How well do first-principles methods describe Cs2Pd3US6 (Fmmm)?

### Volume
| source | value | notes |
|---|---|---|
| r2SCAN+rVV10 | 26.09 Å³/atom | calculated |
| experiment | 25.98 Å³/atom | 100 K, diffraction |